Calculated properties

[RPA, on RPBE's structures] Ru3Ni3Ce2B4 (space group P6/mmm), (10-10) facet, sites: 2: RPA adsorption energy of CO = -1.86 eV
[G0W0@r2SCAN (with r2SCAN's spin-orbit coupling added)] ordered inverse spinel TiZn2O4: computed direct bandgap Eg,dir (G0W0 with SOC) = 4.57 eV, computed difference between the direct and fundamental band gaps (G0W0+SOC) = 0.00 eV
[r2SCAN+rVV10] In31AgP32 (space group P-43m): net magnetic moment μ = 0.0 μ_B/atom
[hybrid DFT (HSE06)] CdCu2GeTe2S2 (space group C2): cell volume per atom = 24 Å^3/atom
[rev-vdW-DF2] Ga8CaGe3Br32 (space group C2/m): crystal density = 3.91 g/cm^3, energy relative to the most stable decomposition products = 10 meV atom⁻¹
[DFT (r2SCAN)] GaCo4Mn3 (space group R-3m), (11-20) facet, slab: large: E_ads(C) from r2SCAN = 1.456 eV, r2SCAN Ead(CH3) = 0.09 eV, difference in adsorption energy (C minus CH3) at the r2SCAN level = 1.36 eV
[r2SCAN, from the Fermi surface] InNi2Tb (space group Pmma): mean plasma frequency = 3.99 eV
[r2SCAN+rVV10] Al2Zn2Ca (space group I4/mmm): bulk modulus B = 71 GPa
[an estimate of Ce³⁺'s light (PBEsol ΔSCF and a learned potential's force constants)] Ba2SiSe2S2 (space group P2_1/m): predicted Stokes shift ΔS of the Ce³⁺ activator = 0.31 eV, estimated FWHM of each of the two Ce³⁺ emission bands at room temperature = 215 meV
[DFT (r2SCAN)] In16AuTi47 (space group Cm) (remark: the magnetic order is undecided): site magnetic moment (max.) = 1.06 Bohr magnetons, magnetization = 0.00 T, absolute spin polarisation at the Fermi level = 0.00 %
[HSE06 with spin-orbit coupling where it matters, at 300 K] ordered CdTe0.5Se0.5 (space group P-4m2), carriers: electrons: conduction-band DOS effective mass from HSE06 = 0.10 m_0
[DFT (r2SCAN)] Ti3Cd3O (space group Fd-3m): computed band gap Eg = 0.0 eV
[hybrid DFT (HSE06)] ZnKAsO4 (space group I-4): computed smallest direct gap = 5.45 eV
[DFT-PBEsol] Al2MgGeN4 (space group I-42m): shear modulus μ = 99 GPa, modulus of elasticity = 250 GPa
[DFT (r2SCAN)] VCr2AlB4 (space group Pmmm): ΔHf = -0.6 eV atom⁻¹
[DFT (r2SCAN)] IrAsSe (space group P2_13): shear modulus μ = 111 GPa, modulus of elasticity = 272 GPa
[r2SCAN+rVV10] Cd3Au (space group P-3c1): crystal density = 10.89 g/cm^3, cohesive energy Ec = 2.11 eV atom⁻¹, DOS at the Fermi level = 0.218 per eV per atom; vs lab value: Cd3Au (Cu3P type, P63cm): density = 10.88 g/cm³ (X-ray density, X-ray diffraction)
[DFT (r2SCAN)] InPtHo (space group P-62m): ΔHf = -1.1 eV atom⁻¹
[DFT (r2SCAN)] Zr3GeO8 (space group P-43m): net magnetic moment μ = 0.0 μ_B/atom
[DD-RSH-CAM with spin-orbit coupling] ScSbTe3 (space group P2_1/m): offset of the lowest direct gap above the band gap calculated with DD-RSH-CAM = 0.33 eV
[HSEsol] SnBe7Mg8Te16 (space group I-4): crystal density = 4.45 g/cm^3, energy relative to the most stable decomposition products = 85 meV atom⁻¹
[DFT (r2SCAN)] β-Mo2N, (100) facet: surface energy = 2.0 J/m2
[DFT (r2SCAN)] Ga3Ni4Ce2 (space group C2/m) (remark: the magnetic order is undecided): net magnetic moment μ = 0.0 μ_B/atom
[DFT (r2SCAN)] ScMnPt2 (space group Fm-3m): ΔHf = -1.0 eV atom⁻¹